{"compound": "Na2Bi2O2SSe", "space_group": "P4mm", "system": "+1.5% uniaxial strain along [001], other dimensions held", "method": "HSE", "calculated energy band gap [eV]": 1.59}
{"compound": "rhombohedral Sn₂GeSi₅", "space_group": "R3m, #160", "method": "rev-vdW-DF2", "E_form [eV per atom]": 0.16}
{"compound": "tetragonal SnCd₂GeP₄", "space_group": "I-4, #82", "system": "+1.2% biaxial strain in the (100) plane", "method": "MACE-MPA-0+D3(BJ) (machine-learned potential)", "softest optical mode frequency at q = 0 (negative if unstable) [cm^-1]": 50.56}
{"compound": "L12 FeNi₃", "space_group": "Pm-3m, #221", "method": "HISS", "remark": "without LO-TO splitting", "highest phonon wavenumber at q = 0 (without LO–TO splitting) [cm^-1]": 315}
{"compound": "orthorhombic Ba₄SbCl₅", "space_group": "Immm, #71", "method": "r²SCAN", "largest normal-mode wavenumber at the simulation cell's Brillouin-zone center [cm^-1]": 179.0}
{"compound": "tetragonal GaIrMg", "space_group": "I4mm, #107", "method": "r²SCAN", "average DOS within approximately ±0.2 eV of the Fermi level [states/eV per atom]": 0.359, "average vF [10⁵ m/s]": 3.372}
{"compound": "hexagonal PdYP", "space_group": "P6₃/mmc, #194", "method": "HSE", "elastic tensor component C44 [GPa]": 44.68, "ν_VRH": 0.316, "isotropic aggregate VP [km s⁻¹]": 5.320, "isotropic aggregate VS [km s⁻¹]": 2.758, "Debye temperature ΘD from the average sound velocity [K]": 346.6}
{"compound": "orthorhombic TiZrN₂", "space_group": "Pmmn, #59", "method": "HISS+SOC", "calculated energy band gap [eV]": 0.00}
{"compound": "RaSrS2", "space_group": "R-3m", "method": "HSE", "calculated energy band gap [eV]": 3.30}
{"compound": "Y2Sc2SeS3", "space_group": "Pm", "method": "GGA-PBEsol", "average DOS within approximately ±0.4 eV of the Fermi level [states/eV per atom]": 0.417, "GH [GPa]": 58.14, "Hill-averaged Young's modulus [GPa]": 145.6, "largest normal-mode wavenumber at the simulation cell's Brillouin-zone center [cm^-1]": 337.8, "ΔH_mix relative to YScSe₂ (R3m) and YScS₂ (R3m) [meV per atom]": 30.78, "ν_VRH": 0.252}
{"compound": "monoclinic Au₂Rb₂Cs₂HCl", "space_group": "P2/m, #10", "method": "GGA-PBEsol", "isotropic aggregate VS [km s⁻¹]": 1.092, "Debye temperature ΘD from the average sound velocity [K]": 107.7}
{"compound": "orthorhombic W₅TiTa₂", "space_group": "Pmm2, #25", "method": "GGA-PBEsol", "Debye temperature ΘD from the average sound velocity [K]": 292.2}
{"compound": "tetragonal CdTaHf", "space_group": "P4/nmm, #129", "method": "MACE-MPA-0 (machine-learned potential)", "remark": "doubtful: it relaxed to a cell whose proportions differ from the given one's by over 8%", "elastic tensor component C44 [GPa]": 52.43, "ν_VRH": 0.338, "isotropic aggregate VP [km s⁻¹]": 3.204, "isotropic aggregate VS [km s⁻¹]": 1.586, "Debye temperature ΘD from the average sound velocity [K]": 192.8}
{"compound": "AlB2-type TaB2", "space_group": "P6/mmm", "method": "MN12-L", "calculated energy band gap [eV]": 0.00, "experiment": "band gap 0 eV (metallic, no gap)"}
{"compound": "tetragonal Al₄NiSi", "space_group": "P4/mmm, #123", "method": "r²SCAN", "average DOS within approximately ±0.2 eV of the Fermi level [states/eV per atom]": 0.274}
{"compound": "La2NiTe", "space_group": "R-3m", "system": "on the lattice of La2PtTe", "method": "r²SCAN", "average distance from each atom to its closest neighbor [angstrom]": 3.072, "mean distance between the nickel site and the 6 closest atoms [angstrom]": 2.977}
{"compound": "tetragonal ZrCu₄S₄", "space_group": "I-42m, #121", "method": "GGA-PBEsol", "Debye temperature ΘD from the average sound velocity [K]": 352.1}
{"compound": "LuRhPtAu", "space_group": "Pmmm", "method": "HISS", "average DOS within approximately ±0.2 eV of the Fermi level [states/eV per atom]": 0.423, "average vF [10⁵ m/s]": 5.762, "GH [GPa]": 79.49, "Hill-averaged Young's modulus [GPa]": 207.0, "ν_VRH": 0.302, "isotropic aggregate VP [km s⁻¹]": 4.114}
{"compound": "orthorhombic AlGaB₂Sb₄", "space_group": "Pmm2, #25", "system": "+3% biaxial strain in the (001) plane, other dimensions held", "method": "GGA-PBEsol", "E_strained − E_unstrained [meV per atom]": 18.85, "average in-plane stress (tensile positive) [GPa]": 4.158}
{"compound": "orthorhombic GaHBr", "space_group": "Immm, #71", "method": "PET-MAD-S 1.6 (machine-learned potential)", "E_form [eV per atom]": -0.36}
{"compound": "Heusler ZrPd2Al", "space_group": "Fm-3m", "system": "+1% biaxial strain in the (001) plane", "method": "EAM (force field)", "remark": "without LO-TO splitting", "highest phonon wavenumber at q = 0 (without LO–TO splitting) [cm^-1]": 217}
{"compound": "trigonal PbSiTeO₆", "space_group": "P312, #149", "system": "on the lattice of PbGeTeO6", "method": "HSE", "calculated energy band gap [eV]": 3.34}
{"compound": "CuAu-type copper indium sulfide", "method": "LDA", "remark": "without LO-TO splitting", "highest phonon wavenumber at q = 0 (without LO–TO splitting) [cm^-1]": 314, "experiment": "CuInS2 (I-42d): highest zone-centre phonon 328 cm⁻¹ (infrared spectroscopy)"}
{"compound": "wurtzite InSb", "space_group": "P63mc", "system": "-3% biaxial strain in the (0001) plane", "method": "r²SCAN", "perpendicular strain ε⊥ along the (0001) normal [%]": 1.525}